Formula & Space group & Case & Functional & Remark & Result & experiment \\
\hline
HfPdCuGa & F-43m & - & LDA & - & atomic volume 14.7 A^3/atom & - \\
antiperovskite Sr$_{3}$SnO & - & (001)-plane biaxial strain: +1.2% & PBEsol & without LO-TO splitting & ω$_{max}$(Γ) 258 1/cm & - \\
Sc$_{2}$InAlN$_{4}$ & Pm & -2% [010] uniaxial strain & MACE-MPA-0 (machine-learned potential) & - & atomic volume 13.5 A^3/atom & - \\
NiAs-type BaO & P63/mmc & +2.4% uniaxial strain along [1-100] & rigid-ion Morse (force field) & - & atomic volume 21.1 A^3/atom & - \\
BaZn2O3 & Immm & on the lattice of SrZn2O3 & HSE06 & - & ⟨d$_{NN}$⟩ 2.100 Å; average Ba-site bond length (8 nearest neighbors) 2.724 Å & - \\
Nb6MoPt & Pm-3 & - & PET-OMat-S (machine-learned potential) & without LO-TO splitting & ω$_{max}$(Γ) 281 1/cm & - \\
Ba2CaC3N6 & C2/m & - & LDA & - & E$_{f}$ -0.97 eV/atom & - \\
Li$_{2}$Ca$_{2}$BrCl$_{5}$ & P1 & - & HSEsol & - & atomic volume 23.4 A^3/atom & - \\
CsAsS$_{2}$ & R-3m & - & HSE06 & - & E$_{f}$ -0.43 eV/atom & - \\
HfCr2SiC4 & P3m1 & - & MACE-MPA-0 (machine-learned potential) & - & E$_{f}$ 0.21 eV/atom & - \\
La2C2P4ClF & Pm & - & r²SCAN+SOC & - & atomic volume 22.1 A^3/atom & - \\
PtAu$_{5}$ & C2/m & P = 12 GPa & LDA (VWN) & - & mean density of states in a window of roughly ±0.2 eV centred on E$_{F}$ 0.348 states/eV per atom & - \\
Nb$_{3}$CON & Imm2 & - & r2SCAN & - & mean density of states in a window of roughly ±0.4 eV centred on E$_{F}$ 0.168 states/eV per atom; frequency of the highest optical mode at Γ in the computed cell 716.9 1/cm; Nb$_{3}$CN$_{2}$–Nb$_{3}$CO$_{2}$ mixing energy (Amm2 endmembers as reference) -49.96 meV per atom & - \\
Co$_{2}$SbAsTe$_{2}$ & P2$_{1}$ & - & PBEsol & - & Hill shear modulus 81.35 GPa; VRH Young's modulus 198.7 GPa; isotropic Poisson ratio (VRH) 0.221; v$_{L}$ (polycrystal) 5.162 km/s; transverse elastic wave velocity in the polycrystal 3.089 km/s & - \\
CrAlCl$_{6}$ & R-3 & - & HSE12s & - & atomic volume 20.6 A^3/atom & - \\
Na$_{2}$SnF$_{6}$ & P-31m & - & PET-MAD-S 1.6 (machine-learned potential) & - & elastic stiffness c44 40.94 GPa; isotropic Poisson ratio (VRH) 0.283; v$_{L}$ (polycrystal) 4.641 km/s; transverse elastic wave velocity in the polycrystal 2.552 km/s; θ$_{D}$ from elastic constants 356.7 K & - \\
CsRbCd$_{2}$As$_{2}$ & P4mm & - & PET-MAD-S 1.6 (machine-learned potential) & - & Hill shear modulus 13.38 GPa; VRH Young's modulus 33.07 GPa; elastic stiffness c11 50.94 GPa; elastic stiffness c12 8.40 GPa; elastic stiffness c13 12.63 GPa; elastic stiffness c33 25.75 GPa & - \\
NaCuHgSnSe4 & I-4 & +2.4% biaxial strain in the (110) plane & SevenNet-0 (machine-learned potential) & - & atomic volume 29.2 A^3/atom & - \\
BaO$_{4}$Br$_{2}$ & Ccce & - & HSE06+D3 & - & softest optical mode frequency at q = 0 (negative if unstable) 60.40 1/cm & - \\
SiO$_{2}$ & I-42d & - & PBEsol & without LO-TO splitting & ω$_{max}$(Γ) 1102 1/cm & SiO2 (rutile (stishovite), P42/mnm): highest zone-centre phonon 967 cm⁻¹ (Raman scattering) \\
N2S3O2 & C2/c & - & PET-OMat-S+D3(BJ) (machine-learned potential) & doubtful: it relaxed to a cell whose proportions differ from the given one's by over 8% & softest optical mode frequency at q = 0 (negative if unstable) 50.57 1/cm & - \\
ZrTiW4 & F-43m & - & LDA & - & mean density of states in a window of roughly ±0.2 eV centred on E$_{F}$ 0.468 states/eV per atom & - \\
Sr2BiCl2 & I4/mmm & - & PBEsol & - & calculated band gap 0.00 eV & - \\
Ga$_{3}$Al$_{2}$Bi$_{5}$ & I-4m2 & - & r2SCAN & - & E$_{f}$ -0.01 eV/atom & - \\
CuPt-ordered In$_{2}$AsSb & - & - & r²SCAN+D4 & doubtful: it includes the strain energy of another functional's geometry & E$_{f}$ -0.27 eV/atom & - \\
La4SbAs3 & Pm-3m & - & PBEsol & - & E$_{f}$ -1.43 eV/atom & - \\
CoCuAl & I4mm & -3.6% [110] uniaxial strain & BEEF-vdW & - & mean density of states in a window of roughly ±0.2 eV centred on E$_{F}$ 0.546 states/eV per atom; mean Fermi velocity ⟨v$_{F}$⟩ 3.647 10⁵ m/s; direction-averaged ω$_{p}$ 4.463 eV; direction-averaged ρλ 11.35 10⁻¹⁶ Ω m²; strain-induced change in total energy 8.684 meV per atom; uniaxial stress (tension positive) -6.065 GPa & - \\
SnGe$_{4}$SiN$_{8}$ & R3m & - & PET-OMat-S (machine-learned potential) & - & E$_{f}$ -0.03 eV/atom & - \\
Sc$_{6}$Ag$_{4}$AlIn & I4/mmm & - & PBEsol & - & calculated band gap 0.00 eV & - \\
Mg$_{2}$SO & Cmmm & - & r²SCAN+D3(BJ)-ATM & without LO-TO splitting & ω$_{max}$(Γ) 556 1/cm & - \\
Bi$_{2}$Te$_{2}$S & C2/m & - & rVV10 & - & atomic volume 32.8 A^3/atom & Bi2Te2S (R-3m): volume 32.29 Å³/atom (diffraction) \\
ZnHgTe$_{2}$ & P3m1 & - & HSE06 & without LO-TO splitting & ω$_{max}$(Γ) 181 1/cm & - \\